{"compound": "FeNi₂Te₄", "space_group": "C2/m", "method": "CHGNet 0.3.0 (machine-learned potential)", "volume [Å³/atom]": 20.2}
{"compound": "Al₄P₃As", "space_group": "I4̄2m", "system": "+1.2% uniaxial strain along [001]", "method": "DFT-r2SCAN", "volume [Å³/atom]": 21.1}
{"compound": "Mg₂ScPt₃", "space_group": "P4/mmm", "method": "MACE-MPA-0 (machine-learned potential)", "volume [Å³/atom]": 16.6}
{"compound": "Pb₂Ge₃S₂Se₃", "space_group": "R3m", "system": "at 0.5 GPa", "method": "DFT-r2SCAN", "volume [Å³/atom]": 24.4}
{"compound": "Si₂GeSn", "space_group": "P3m1", "system": "-2% biaxial strain in the (10-10) plane", "method": "GFN1-xTB (tight binding)", "volume [Å³/atom]": 24.0}
{"compound": "InAl₂PSb₂", "space_group": "Cm", "method": "HISS+SOC", "volume [Å³/atom]": 27.6}
{"compound": "HfTaNbIr", "space_group": "F4̄3m", "method": "WC", "volume [Å³/atom]": 17.0}
{"compound": "Ca₂MgTeO₆", "space_group": "C2/m", "method": "MACE-MPA-0+D3(BJ) (machine-learned potential)", "volume [Å³/atom]": 11.8}
{"compound": "Si₅Ge", "space_group": "P3m1", "method": "PET-OMAD-S (machine-learned potential)", "volume [Å³/atom]": 20.4}
{"compound": "L10 VIr", "method": "rMS-RPBEl", "volume [Å³/atom]": 13.6, "measured": "volume 14.00 Å³/atom (diffraction)"}
{"compound": "Sr₂PdCu", "space_group": "R3m", "system": "-3% biaxial strain in the (11-20) plane", "method": "DFT-PBEsol", "volume [Å³/atom]": 29.8}
{"compound": "TaNbAl₄", "space_group": "F4̄3m", "method": "SCAN", "volume [Å³/atom]": 15.6}
{"compound": "CdLa3Y2", "space_group": "P4/mmm", "method": "mBEEF", "volume [Å³/atom]": 33.8}
{"compound": "NaLiAu2F8", "space_group": "C2/m", "system": "+1.2% biaxial strain in the (001) plane", "method": "PBE0", "volume [Å³/atom]": 15.0}
{"compound": "NbRu₅", "space_group": "P6̄2m", "method": "DFT-HSE06", "volume [Å³/atom]": 13.9}
{"compound": "MgGaAlSeS2Te", "space_group": "P1", "system": "+0.8% biaxial strain in the (001) plane", "method": "DFT-PBEsol", "volume [Å³/atom]": 25.0}
{"compound": "Sc₃InBN₅", "space_group": "Imm2", "method": "r2SCAN+SOC", "volume [Å³/atom]": 11.4}
{"compound": "Ti₃ZnN₂", "space_group": "P6₃/mmc", "method": "r2SCAN+D3(BJ)", "volume [Å³/atom]": 11.7}
{"compound": "Ta₄Au", "space_group": "I4/m", "method": "MACE-MPA-0 (machine-learned potential)", "volume [Å³/atom]": 17.9}
{"compound": "TiSi3C4", "space_group": "Amm2", "system": "+2.25% uniaxial strain along [010]", "method": "GFN1-xTB (tight binding)", "volume [Å³/atom]": 11.4}
{"compound": "AuBiOS", "space_group": "Cmme", "method": "OFR2", "volume [Å³/atom]": 18.1}
{"compound": "Nb2VIr", "space_group": "Ama2", "method": "r2SCAN+SOC", "volume [Å³/atom]": 15.9}
{"compound": "Ag₂Se", "space_group": "P3̄m1", "method": "HSE03", "volume [Å³/atom]": 21.1, "measured": "Ag2Se (P212121): volume 19.80 Å³/atom (diffraction)"}
{"compound": "ZrNiAs", "space_group": "P6₃/mmc", "method": "AM05", "volume [Å³/atom]": 15.6}